hybrid DFT (HSE06) predicts that Ba3CrO6 [Cmc21, no. 36] has a computed least direct gap of 2.25 eV, a density of 4.51 g/cm³ and an energy above competing phases of 22 meV/atom. hybrid DFT (HSE06) predicts that AlSiO3 [P-31m, no. 162] has a computed least direct gap of 7.25 eV. hybrid DFT (HSE06) predicts that Ba5Sb4 [Cmce, no. 64] has a computed least direct gap of 1.15 eV. hybrid DFT (HSE06) gives Bi2(SeO3)2(SeO4) [C2/c] a computed least direct gap of 5.10 eV. hybrid DFT (HSE06) gives InAl3N4 [Cm] a computed least direct gap of 3.50 eV. hybrid DFT (HSE06) gives YSb3Te6 [P21/m] a computed least direct gap of 0.77 eV and a computed band gap with spin-orbit coupling of 0.54 eV. hybrid DFT (HSE06) gives zirconium nitride fluoride [P21/c, no. 14] a computed least direct gap of 3.75 eV. hybrid DFT (HSE06) predicts that NaLaTa2O7 [I-4m2, no. 119] has a computed least direct gap of 4.14 eV. r2SCAN+rVV10 gives CaSnTe2 [R-3m, no. 166] a computed least direct gap of 1.32 eV. DFT (r2SCAN) gives Sc2ZrWO8 [I-4, no. 82] a computed least direct gap of 3.33 eV. hybrid DFT (HSE06) gives Cs2KSbF6 [Fm-3m, no. 225] a computed least direct gap of 5.50 eV. hybrid DFT (HSE06) predicts that AgIn3Sb2Te2 [P-4m2, no. 115] has a computed least direct gap of 0.44 eV. In experiments on BaCuSF (P4/nmm), the band gap is 3.2 eV (optical measurement). hybrid DFT (HSE06) gives barium copper sulfide fluoride [P4/nmm, no. 129] a computed least direct gap of 2.76 eV. r2SCAN+U predicts that Li5Mn3Ti2O10 [P-1, no. 2] has a computed least direct gap of 1.44 eV. Experimentally, La2O3 (C-form, Ia-3) has an optical gap of 5.6 eV (film, onset of strong absorption, UV absorption edge). DFT (r2SCAN) gives hexagonal lanthanum sesquioxide [P-3m1, no. 164] a computed least direct gap of 4.35 eV. hybrid DFT (HSE06) predicts that SbAsTe3 [C2/m] has a computed least direct gap of 0.64 eV.